crystal  symmetry  system  theory  result  experiment
CuBe2  Fd-3m  (110) surface  r2SCAN  surface energy per unit area 2.38 J m⁻²  -
Mo$_2$V$_2$LaBa$_3$O$_{12}$  Pn$\bar{3}$m  wavelength: 555, thickness: 200  r2SCAN, from the optical spectrum  Drude plasma energy ħω_p 1.47 eV  -
Cu$_2$Ge$_2$Te$_3$  R$\bar{3}$m  -  r2SCAN  shear modulus G 24 GPa; tensile modulus 64 GPa  -
SnLa$_2$O$_5$  Pnma  -  r2SCAN  net magnetic moment μ 0.00 μ_B/atom  -
2H-TaLiSe$_2$  P6$_3$/mmc  temperature: 300  HSE06  c-axis lattice thermal conductivity at room temperature from the Boltzmann transport equation with HSE06 2.44 W/mK  -
Mo$_3$V$_2$H(102) slab  I$\bar{4}$m2  -  PBEsol  surface energy per unit area 3.15 J m⁻²  -
AlZn$_6$Cu$_6$(111) slab  Fmm2  -  r2SCAN  surface energy per unit area 1.39 J m⁻²  -
Sc4HO3  Pm-3m  -  r2SCAN  volume 11.1 Å3/atom  -
Be$_2$Pt$_2$Na  I4/mmm  -  phonons alone in r2SCAN, at 300 K  r2SCAN electron mean free path at room temperature 9.3 nm  -
Mo$_4$CoMgO$_8$  F$\bar{4}$3m  -  r2SCAN+U  crystal density 5.83 g/cm^3; energy above the convex hull of competing phases 5 meV per atom  -
Ag2ZnSiS4  Pc  (010) surface  r2SCAN  surface energy per unit area 0.28 J m⁻²  -
Cd$_3$NbTi$_2$  Amm2  -  r2SCAN  maximum magnetic moment on an individual atom 0.59 μ_B; spontaneous magnetization 0.00 T; spin polarization ratio at the Fermi energy (absolute value) 0.00 %; energy of the lowest non-ferromagnetic order relative to the ferromagnetic state -12 meV per magnetic atom  -
MgSnO2  Pca21  -  r2SCAN+rVV10  theoretical energy gap 2.97 eV  -
Cs4Cu10Au5  P4/n  -  r2SCAN  ΔE$_f$ -0.01 eV/atom  -
Cd$_2$Sc$_2$O  P4/nmm  -  r2SCAN+rVV10  ΔE$_f$ -1.44 eV/atom  -
MoWS$_4$  Pmma  -  G0W0 with spin-orbit coupling  theoretical energy gap 1.45 eV  MoWS4 (alloy, P63/mmc): band gap = 1.4 eV (photoluminescence at ambient conditions)